Computed values

- hexagonal MnFeP (P-62m, No. 189): r²SCAN net magnetic moment μ 1.50 Bohr magnetons per atom
- Ti2AgN (P-3m1, No. 164): r²SCAN net magnetic moment μ 0.00 Bohr magnetons per atom
- Fe2Pt (I41/amd): r²SCAN crystallographic density D_x 12.69 g/cm3, E_hull (compound itself excluded from the hull) 34 meV/atom, cohesive energy 5.22 eV per atom, DOS(E_F) 0.64 per eV per atom
- tungsten diboride (WB2) (R-3m, No. 166), (20-25) facet: r²SCAN vacuum work function 4.45 eV
- Be3ZnPo4 (P3m1): r2SCAN+rVV10 bulk modulus B_0 50 GPa
- Ag2S (Cmcm): HSEsol calculated band gap 1.98 eV [expt.: Ag2S (P21/c): band gap = 0.92 eV (powder, diffuse reflectance spectroscopy)]
- NaNi2Al2Ge2SbO12 (P-1, No. 2): r2SCAN+U calculated minimum direct band gap 3.29 eV
- Zr3Ni(1 7 0) (Cmcm, No. 63), NSP calculation: r²SCAN surface energy per unit area 1.65 J m⁻²
- Li2AgIn4Rh5F30(0001) (P-3, No. 147): r²SCAN ionisation energy 5.59 eV
- La2WO6 (P21/c, No. 14): r2SCAN+U, with faces that a learned potential relaxed and DFT didn't nanoparticle formation energy ΔE_f at a size of 5 nm, using slab models relaxed only with a machine-learned interatomic potential -3.162 eV per atom
- Y7CmSi8O28 (P1): r²SCAN (remark: the magnetic order is undecided) maximum on-site magnetic moment 6.35 Bohr magnetons, μ_0M 0.14 T, energy by which FM order is favored over the best competing order 0.0 meV per magnetic atom
- CsGe8Nb32Te32 (P4/m): r2SCAN+rVV10 shear modulus 12 GPa, Young's modulus 32 GPa
- SmBN2 (R-3c, No. 167): the study of doping limits (r2SCAN, against HSE06's band edges) VBM-referenced Fermi energy at the hole-doping limit 0.68 eV, n-type doping limit below the CBM -0.15 eV
- BiInO2F2 (P2/c, No. 13): G0W0 with spin-orbit coupling calculated band gap 4.17 eV
- ScRh3Ge2 (P-3m1, No. 164): r²SCAN bulk modulus B_0 167 GPa
- Ni2Sc2O7 (Fd-3m, No. 227): r2SCAN+U crystallographic density D_x 5.02 g/cm3, E_hull (compound itself excluded from the hull) 43 meV/atom
- Li2CaMg2GeTe2 (R-3m): r2SCAN+rVV10 net magnetic moment μ 0.00 Bohr magnetons per atom
- Ca3Al2Te2O12 (P1, No. 1): HSE calculated band gap 4.14 eV
- bismuth dioxide (BiO2) (C2/c, No. 15), ion: Li, by: interstitial, directions: 1: r2SCAN (on a learned potential's structures, which DFT didn't relax again where its forces were small, with any size correction from that potential's own relaxations) lithium interstitial migration energy along the most favorable pathway 0.8 eV
- TlHf2S4 (P2/c, No. 13): r²SCAN bulk modulus B_0 41 GPa
- MoIrPd (P2/m, No. 10): r²SCAN shear modulus 104 GPa, Young's modulus 276 GPa
- Si5S2 (P-4m2, No. 115): r2SCAN+D4 bulk modulus B_0 39 GPa
- Cs3Ga13As10 (R-3, No. 148): r2SCAN+rVV10, with faces that a learned potential relaxed and DFT didn't nanoparticle formation energy ΔE_f at a size of 5 nm, using slab models relaxed only with a machine-learned interatomic potential -0.307 eV per atom
- Bi2CuO4 (P4/ncc): r2SCAN+U net magnetic moment μ 0.00 Bohr magnetons per atom